DFT results

formula	symmetry	case	method	remark	result	measured
Bi$_2$Te$_3$ (bismuth telluride)	No. 166	-	PBE+D3(BJ)	-	volume 33.6 Å³ per atom	volume = 33.95 Å³/atom (diffraction)
GeO (germanium monoxide)	-	2D slab	HSE	-	calculated band gap 3.28 eV	-
PbCdSSe	No. 156	+0.5% uniaxial strain along [11-20]	r²SCAN	-	calculated band gap 0.83 eV	-
4H-Ag	P63/mmc	started as P63/mmc	SCC-DFTB (tight binding)	-	density of states within about 0.2 eV of the Fermi level 0.342 states/eV per atom; mean Fermi velocity 11.54 10⁵ m/s; energy relative to the fcc structure 1.80 meV/atom	-
KCoF$_3$ (potassium cobalt fluoride)	No. 123	-3% uniaxial strain along [100]	HSEsol	-	largest spin moment on one atom 2.766 μB	unstrained KCoF3 (P4/mmm): ordered moment = 3.33 μB (powder, for Co, neutron diffraction)
MnSe (manganese selenide)	No. 194	-	GGA-PBEsol	not the ground state	volume 17.5 Å³ per atom	MnSe (P63mc): volume = 24.70 Å³/atom (diffraction)
ScCu$_3$In$_2$O$_6$	No. 12	-1.5% uniaxial strain along [100]	GGA-PBE	-	mean electron effective mass 0.54 electron masses	-
Li$_4$Cd$_2$SnGeS$_8$	No. 6	at 1 GPa	r²SCAN	-	longest distance from Ge to its first shell of neighbours 2.225 Å; change in volume -2.307 %	-
Ni$_3$Zn$_3$Sn$_2$	No. 25	-1% uniaxial strain along [001]	GGA-PBE	-	longest distance from Ni to its first shell of neighbours 3.189 Å; mean transverse strain 0.387 %	-
ZnGeSi2N4	I-4, #82	-3% strain along [001], no Poisson relaxation	GGA-PBEsol	-	density of states within about 0.2 eV of the Fermi level 0.087 states/eV per atom; energy relative to the unstrained cell 7.293 meV/atom; uniaxial stress, positive in tension -6.320 GPa	-
SnSi$_3$Ge$_4$	No. 156	-1% biaxial strain in the (11-20) plane	PET-OMat-S (machine-learned potential)	-	energy relative to the unstrained cell 2.113 meV/atom; mean in-plane stress, positive in tension -1.416 GPa	-
SrCaTiZrO$_6$	No. 216	on the lattice of SrCaHfZrO6	r²SCAN	-	calculated band gap 2.72 eV	-
HfSnSe$_2$Te$_2$	-	2D slab	HSE	doubtful: this k-mesh is coarse for a metal	work function 5.62 eV	-
WN (tungsten mononitride)	No. 186	-	AM05	-	density of states within about 0.4 eV of the Fermi level 0.389 states/eV per atom	-
ScFeO3	R-3	-	SevenNet-0 (machine-learned potential)	-	lowest optical phonon at the zone centre (negative if imaginary) 162.2 cm⁻¹	-
V$_2$SSe$_3$	No. 156	+2% biaxial strain in the (0001) plane, other dimensions held	optB86b-vdW	-	density of states within about 0.2 eV of the Fermi level 0.431 states/eV per atom; spin polarisation near the Fermi level -40.42 %; largest spin moment on one atom 0.873 μB	-